Computed values

RPBE gives Al₃AsSb₂ (Imm2) a volume per atom of 28.7 Å³ per atom.
MACE-MPA-0 (machine-learned potential) predicts that orthorhombic platinum silicide ((001)-plane biaxial strain: +2.4%) has a volume per atom of 15.5 Å³ per atom. As measured, unstrained PtSi (Pnma) has a volume of 14.95 Å³/atom (diffraction).